{"compound": "CoFe3Mn", "space_group": "Cm", "method": "r2SCAN", "calculated band gap [eV]": 0.0}
{"compound": "MnCoGe", "space_group": "P63/mmc", "system": "(10-10) surface, 10.4 Å film", "method": "HSE06", "calculated band gap [eV]": 0.0}
{"compound": "α-USrO4", "method": "HSE06", "calculated band gap [eV]": 3.6}
{"compound": "NbVO4", "space_group": "Pbcn", "system": "(010) face, 5.7 Å film", "method": "PBEsol+DMFT", "calculated band gap [eV]": 1.2}
{"compound": "MoSSe", "space_group": "Pnnm", "method": "r2SCAN+rVV10", "calculated band gap [eV]": 1.0, "experiment": "MoSSe (Janus 1H monolayer, P3m1): optical gap 1.75 eV (monolayer, 77 K, photoluminescence)"}
{"compound": "SnZrSSe3", "space_group": "Pm", "system": "atomically thin sheet, 2 layers", "method": "r2SCAN", "calculated band gap [eV]": 1.0}
{"compound": "NbHf3VC5", "system": "(010) thin film, about 9 Å thick (on the ordered crystal's own axes), with W for the outermost Nb", "method": "r2SCAN", "calculated band gap [eV]": 0.0}
{"compound": "Ni5Ge", "system": "(100) film, about 11 Å thick, with Pt for the outermost Ni", "method": "PBEsol+DMFT", "calculated band gap [eV]": 0.0}
{"compound": "Zn4CdSe4Te", "space_group": "I-4m2", "system": "(100) face, 4.1 Å film", "method": "PBEsol", "calculated band gap [eV]": 1.9}
{"compound": "RuFe2CrTa2", "space_group": "C2/m", "method": "AM05", "calculated band gap [eV]": 0.0}
{"compound": "MgZn3Se3Te", "space_group": "P3m1", "method": "vdW-DF-C09", "calculated band gap [eV]": 0.7}
{"compound": "BiSeI", "space_group": "P21/m", "system": "atomically thin sheet, 3 layers", "method": "LAK", "calculated band gap [eV]": 1.9, "experiment": "bulk BiSeI (Pnma): band gap 1.31 eV (single crystal, optical measurement)"}
{"compound": "Al5P4Sb", "space_group": "I-4", "system": "(100) face, 17.7 Å film", "method": "HSE06", "calculated band gap [eV]": 1.2}
{"compound": "SrCaO4", "space_group": "C2/m", "method": "HSE06", "calculated band gap [eV]": 4.3}
{"compound": "HfBi2SrS6", "space_group": "R3", "method": "AM05", "calculated band gap [eV]": 1.7}
{"compound": "La3In2Ge", "system": "(10-10) film, about 9 Å thick (on the ordered crystal's own axes), with Ga for the outermost In", "method": "HSE06", "calculated band gap [eV]": 0.0}
{"compound": "MoCo2Si3", "space_group": "R3m", "system": "(11-20) face, 3.8 Å film", "method": "HSEsol", "calculated band gap [eV]": 0.0}
{"compound": "Ni3Ir2", "space_group": "R-3m", "method": "PBEsol+DMFT", "calculated band gap [eV]": 0.0}
{"compound": "ZrTl2Se3", "space_group": "P21/m", "system": "(010) face, 8.0 Å film", "method": "HSE03", "calculated band gap [eV]": 2.4}
{"compound": "TeO2", "space_group": "Ima2", "system": "(100) face, 10.4 Å film", "method": "HISS", "remark": "doubtful: the cells may differ in a second way, such as a distortion that only some of them made, so their differences needn't come from the stated change", "calculated band gap [eV]": 4.2, "experiment": "bulk TeO2 (α, P41212): optical gap 3.75 eV"}
{"compound": "Pd8SbP2", "space_group": "C2/m", "system": "(100) surface, 3.5 Å film", "method": "LDA", "calculated band gap [eV]": 0.0}
{"compound": "Zn6Ir2Mg", "system": "(11-20) thin film, about 7 Å thick ({10-10} on the underlying hexagonal axes)", "method": "HSE06", "calculated band gap [eV]": 0.0}
{"compound": "PdPt2Fe3", "space_group": "P4/mmm", "method": "HSE06", "calculated band gap [eV]": 0.0}
{"compound": "BiTeS2O", "space_group": "P4/nmm", "method": "r2SCAN+rVV10", "calculated band gap [eV]": 0.0}
{"compound": "AuCuRb2Cl2Br4", "space_group": "I4/mmm", "method": "HSE06", "calculated band gap [eV]": 0.8}
{"compound": "WTaO4", "space_group": "Cm", "system": "atomically thin sheet, 2 layers", "method": "HSE06+D3(BJ)", "calculated band gap [eV]": 0.0}
{"compound": "Ga2CuPdBa", "space_group": "P4/nmm", "system": "(110) face, 10.9 Å film", "method": "r2SCAN+SOC", "calculated band gap [eV]": 0.0}
{"compound": "Ir2Rh", "space_group": "I4/mmm", "system": "(001) surface, 11.4 Å film", "method": "r2SCAN", "calculated band gap [eV]": 0.0}
{"compound": "CuY2Ca", "space_group": "P4/mmm", "system": "(110) face, 4.9 Å film", "method": "HSE06", "calculated band gap [eV]": 0.0}
{"compound": "Hf4CN3", "space_group": "P-3m1", "system": "(10-10) face, 10.9 Å film", "method": "PBEsol", "calculated band gap [eV]": 0.0}
{"compound": "Zr3TiS4Se4", "system": "sheet", "method": "BLYP", "calculated band gap [eV]": 0.3}
{"compound": "NiSi2", "space_group": "Fm-3m", "system": "(311) face, 4.9 Å film", "method": "r2SCAN+rVV10", "calculated band gap [eV]": 0.0}